We ran revPBE on a neutral missing titanium atom (site 2 of 2) in Ti$_{2}$HfGeO$_{8}$ in No. 35 (24-atom supercell) (remark: doubtful: the moment doesn't fit the electron count, so bands are partly filled on this k-mesh) and found that its calculated largest spacing between adjacent energy levels near the Fermi level is 1.750 eV and its calculated energy gap between occupied and unoccupied states is 0.000 eV.

When nitrogen at the carbon position in silicon carbide in No. 44 (1-in-16 doping, with +2.25% equibiaxial strain parallel to (110)) is calculated with PBE (remark: doubtful), the substitutional energy is -0.20 eV.

We ran PBE on a neutral barium interstitial in BaLi$_{2}$Si in No. 59 (32-atom supercell) and found that its maximum host-atom displacement Δr$_{max}$ is 1.564 Å.

We ran PBEsol on the (100) surface of ZrNiSi2 in Pmn21 (7.7 Å film) and found that its surface energy is 1.59 J/m2.

When a (100) slab of copper metavanadate in No. 2 (t$_{film}$ = 13.8 Å) is calculated with MACE-MPA-0 (machine-learned potential), the surface energy is 0.35 J/m2.

When the (11-20) surface of Cd2AsBr in P3m1 (9.0 Å film) is calculated with HSE06, the conduction band minimum below the vacuum level is 4.02 eV.

When the (11-20) surface of ScInO3 in R3c (10.8 Å film) is calculated with HSE03, the conduction band minimum below the vacuum level is 4.11 eV.

When a sheet of MnSb$_{2}$F$_{12}$ in No. 2 (2L) is calculated with r2SCAN+rVV10, the cleavage energy E$_{cl}$ is 0.29 J/m2.

We ran PBEsol on the (100) surface of NbP in I41md (10.0 Å film) and found that its ⟨d$_{NN}$⟩ is 2.463 Å, its film thickness measured between the outermost atomic centers is 8.406 Å and its shortest interatomic distance is 2.381 Å.

When a (10$\bar{1}$0) slab of GaAl$_{2}$B$_{3}$N$_{3}$P$_{3}$ in No. 157 (t$_{film}$ = 14.3 Å) is calculated with PBE0@PBE, the conduction band minimum below the vacuum level is 2.91 eV.

When strontium at the barium position (13-fold site) in Ba$_{5}$Si$_{3}$ in No. 130 (sublattice concentration 1/20) is calculated with SevenNet-0 (machine-learned potential), the substitutional energy is -0.01 eV.

When In₄AlGaP₄As₂ in C222 is calculated with PBE, the volume is 25.4 Å³/atom.

When a (10$\bar{1}$0) slab of Nb$_{2}$TaN$_{3}$ in No. 155 (t$_{film}$ = 7.4 Å) is calculated with PET-MAD-S 1.6 (machine-learned potential), the surface energy is 3.38 J/m2.

We ran LAK on Ta substituting for Os in Li2PtOsO6 in R-3 (1 in 4) (remark: doubtful: it includes the strain energy of another functional's geometry) and found that its substitutional energy is -6.81 eV.

We ran LDA on a (010) slab of Mo$_{2}$W$_{3}$ in No. 69 (t$_{film}$ = 6.7 Å) and found that its N(E) within ~0.2 eV of E$_{F}$ is 0.965 states/eV per atom.

When Al$_{3}$ScN$_{4}$ in No. 221 is calculated with PET-OMAD-S (machine-learned potential), the B$_{0}$ is 249 GPa.

When the (101) surface of Hf2Ge in I4/mcm (10.3 Å film) is calculated with PBEsol, the work function φ is 3.60 eV.

We ran r2SCAN+D3(BJ) on mercury at the gallium position (site 1 of 3) in AlGaAs$_{2}$ in No. 1 (sublattice concentration 1/6) (remark: doubtful: it includes the strain energy of another functional's geometry) and found that its substitutional energy is 1.87 eV.

We ran PBEsol on the (010) surface of α-V2O5 in Pmmn (5.8 Å film) and found that its conduction band minimum below the vacuum level is 5.07 eV. Experimentally, V2O5 (Pmmn) has an electron affinity of 6.46 eV.

We ran PBE on TeSeO$_{6}$ in No. 14 and found that its density ρ is 5.530 g/cm³, its ⟨d$_{NN}$⟩ is 1.847 Å, its cell length a is 4.966 Å, its b is 5.109 Å, its unit cell dimension c is 8.713 Å and its angle between the a and c axes of the conventional cell is 124.7 degrees.

When the (010) surface of Sc4InN5 in Immm (4.6 Å film) is calculated with rev-vdW-DF2, the conduction band minimum below the vacuum level is 3.09 eV.

When Ge$_{7}$C in No. 215 is calculated with r2SCAN, the B$_{0}$ is 85 GPa.

We ran HSEsol on cubic BZO and found that its calculated largest spacing between adjacent energy levels near the Fermi level is 4.619 eV and its calculated energy gap between occupied and unoccupied states is 4.619 eV. Experiment gives BaZrO3 (Pm-3m) a band gap of 5.0 eV (perovskite, powder, optical spectroscopy).

We ran PET-OMAD-S (machine-learned potential) on TaNbV4N6 in Amm2 and found that its B$_{0}$ is 314 GPa.